With r²SCAN, we obtain for CHfTi<sub>2</sub> in Cmmm, orthorhombic a magnetic moment of 0.00 μB per atom.

Calculations on Al<sub>2</sub>O<sub>5</sub>Sn in Cmcm, orthorhombic with r2SCAN0 yield a theoretical minimum direct band gap of 6.64 eV, a theoretical fundamental gap including spin–orbit effects of 6.52 eV, a mass density of 4.90 g/cc and an energy relative to the most stable decomposition products of 106 meV atom⁻¹.

Calculations on Ga<sub>2</sub>O<sub>9</sub>Y<sub>4</sub> in P2<sub>1</sub>/c, monoclinic with HSE06 yield a theoretical minimum direct band gap of 5.36 eV, a mass density of 5.06 g/cc and an energy relative to the most stable decomposition products of 21 meV atom⁻¹.

Calculations on K<sub>3</sub>NaSe<sub>8</sub>Sn<sub>3</sub> in P4/nbm, tetragonal with r2SCAN+rVV10 yield an atomic volume of 30.0 Å³ per atom.

Calculations on the (11-22) surface plane of Sn<sub>3</sub>Ti<sub>5</sub> in P6<sub>3</sub>/mcm, hexagonal with r²SCAN yield a surface energy σ of 1.57 J m-2.

With r²SCAN, we obtain for the (102) surface plane of As<sub>3</sub>CoMn<sub>3</sub>Ru<sub>2</sub> in Amm2, orthorhombic a surface energy σ of 1.09 J m-2.

With HSE06, we obtain for Ba<sub>2</sub>Ir<sub>3</sub>O<sub>8</sub> in C2/m, monoclinic a theoretical band gap E<sub>g</sub> of 1.39 eV.

With r2SCAN+rVV10, we obtain for interstitial F in GaGe2Sb in I-42d a binding energy (BE) of one additional F atom of 2.30 eV, a relaxation volume of one F interstitial of 2.7 Å³ and a M<sub>tot</sub>(host cell + one F atom) − M<sub>tot</sub>(host cell) of 0.00 μ_B.

With G₀W₀@r2SCAN, we obtain for PbTi2O6 in C2/m a theoretical G0W0 band gap of 2.28 eV.

With HSE06, we obtain for In16As15P in I-43m a theoretical band gap E<sub>g</sub> of 0.50 eV.

With r²SCAN, we obtain for KO<sub>7</sub>V<sub>3</sub> in Pmmn, orthorhombic (remark: the magnetic order is undecided) a maximum atomic magnetic moment μ<sub>max</sub> of 0.64 μ_B, a magnetization of 0.00 T and an E(lowest non-FM order) − E(FM) of -1 meV per magnetic atom.

Experiment gives Eu2SiO4 (P21/c) a band gap of 2.5 eV (295 K, optical absorption edge). With HSE06, we obtain for Eu2SiO4 in P21/c a theoretical band gap E<sub>g</sub> of 2.47 eV.

Calculations on silver substituting for magnesium in NiAs-type magnesium telluride in P6<sub>3</sub>/mmc, hexagonal with the study of a defect (r2SCAN+rVV10, against HSE06's band edges, with one trapped carrier's self-interaction removed) yield a mid-gap defect formation energy in the most favourable chemical-potential limit of 0.41 eV.

Calculations on CaN<sub>2</sub>Zn<sub>2</sub> in P-3m1, trigonal with HSE06+D3 yield an atomic volume of 11.8 Å³ per atom.

Calculations on B<sub>2</sub>Co<sub>3</sub>Gd in P6/mmm, hexagonal with r²SCAN yield a compression modulus of 203 GPa.

Calculations on Cu<sub>4</sub>GeSn in P-6m2, hexagonal with r²SCAN yield a heat of formation of 0.21 eV atom⁻¹.